Simulation summary

[HSE06] Al3Pd2RuZr3 (P-62m): calculated band gap = 0.0 eV
[mBEEF] Fe3Ge (Pm-3m), +0.8% biaxial strain in the (001) plane: volume = 12 Å³/atom; vs observed: unstrained Fe3Ge (P63/mmc): volume 12.21 Å³/atom (diffraction)
[HSE06] Cl6KMgP (P312): calculated band gap = 4.1 eV
[MACE-MPA-0 (machine-learned potential)] wurtzite cadmium oxide (P6_3mc), +2% strain applied along the [1-100] axis (remark: without LO-TO splitting): top optical phonon = 412 cm-1; vs observed: unstrained CdO (rocksalt, Fm-3m): highest zone-centre phonon 262 cm⁻¹ (infrared measurements)
[HSE06] TaIr2B4 (Immm) (remark: without LO-TO splitting): top optical phonon = 774 cm-1
[SOGGA] YSi2 (P6/mmm), +1.6% uniaxial strain along [0001]: lowest optical phonon at the zone centre (negative if imaginary) = 136.2 cm⁻¹
[MACE-MPA-0 (machine-learned potential)] Ag4KRb3Se4 (I4mm): lowest optical phonon at the zone centre (negative if imaginary) = 34.59 cm⁻¹
[PBEsol] Cu2GaLuS4 (I-4): elastic constant C33 = 108.8 GPa, elastic constant C44 = 19.33 GPa, Poisson's ratio (Hill average) = 0.397, longitudinal speed of sound in a polycrystal = 4.460 km/s, transverse speed of sound in a polycrystal = 1.844 km/s, elastic Debye temperature = 229.3 K
[MS-PBEl] AlCoNiRh (Pmmm): net moment = 0.6 μB/atom
[HSE06] Al2LaY (Amm2) (remark: doubtful: it includes the strain energy of another functional's geometry): energy of formation = -0.5 eV/atom
[rMS-RPBEl] AlAuO8Se2 (C2/m) (remark: doubtful): hole mass (harmonic mean over directions) = 6.647 m_e
[HSE06] CuAlTe2 (copper aluminum ditelluride) (R-3m): calculated band gap = 0.0 eV; vs observed: CuAlTe2 (I-42d): band gap 2.06 eV (approximate)
[LDA] AgCoInPd (Pmmm), [001], [010] shear strain component = +3% (remark: doubtful: it relaxed to a cell whose proportions differ from the given one's by over 8%): net moment = 0.2 μB/atom
[optB88-vdW] ZrHf2Mo (P4/mmm), on the lattice of ZrTi2Mo: density of states within about 0.2 eV of the Fermi level = 1.360 states/eV per atom, mean Fermi velocity = 4.090 10⁵ m/s
[DD-r2SCANH] AlSBr (C2/m): calculated band gap = 5.5 eV
[PBEsol] TaW6 (R-3m): volume = 16 Å³/atom
[PET-OMat-S (machine-learned potential)] CuNi2Y3 (P4/mmm): lowest optical phonon at the zone centre (negative if imaginary) = 60.17 cm⁻¹
[SevenNet-l3i5 (machine-learned potential)] Y4NbV3Si4 (I-42m), on the lattice of Sc4NbV3Si4: lowest optical phonon at the zone centre (negative if imaginary) = 95.42 cm⁻¹
[HLE16] In3Al2P4Sb (Imm2): calculated band gap = 0.8 eV
[PBEsol] BrH4INa6 (C2/m): energy of formation = -0.6 eV/atom
[SevenNet-0+D3(BJ) (machine-learned potential)] Ag2In2SSe5Zn2 (P1): bulk modulus = 52 GPa
[optB88-vdW] AgAl2Zr (P4/mmm): volume = 18 Å³/atom
[r2SCAN-L] GaInN2 (P3m1): volume = 14 Å³/atom
[PBEsol] Au4PdSc (C2/m): lowest optical phonon at the zone centre (negative if imaginary) = 69.50 cm⁻¹, electron-phonon coupling constant λ = 0.237, electrons' mean free path at 300 K = 11.12 nm